Calculated properties

We ran HSE06@PBE on GaLiO$_2$ (I4$_1$/amd, #141) and found that its theoretical minimum direct band gap is 5.351 eV. In the lab, GaLiO2 (Pna21) shows a band gap of 5.6 eV (powder, optical band gap). When zinc blende InP (F$\bar{4}$3m, #216) (-1% strain applied along the [111] axis) is calculated with HSE06, the theoretical VBM–CBM gap is 1.31 eV. In experiments on unstrained InP (sphalerite, F-43m), the band gap is 1.3 eV. When ordered In$_{0.5}$Al$_{0.5}$N (P3m1, #156) ((10$\bar{1}$0) plane strained biaxially by -1.2%) is calculated with CHGNet 0.3.0 (machine-learned potential), the strain energy E$_s$ is 3.184 meV per atom and the average in-plane normal stress (+ tensile, − compressive) is -3.017 GPa. We ran WC on hexagonal diamond Si (P6$_3$/mmc, #194) (at 4 gigapascals) (remark: doubtful: the gap is so narrow that the bands may be inverted) and found that its conduction-band effective mass is 0.26 mₑ. In experiments on Si (phase not stated) at ambient pressure, the electron mass is 0.19 m_e (smallest effective mass).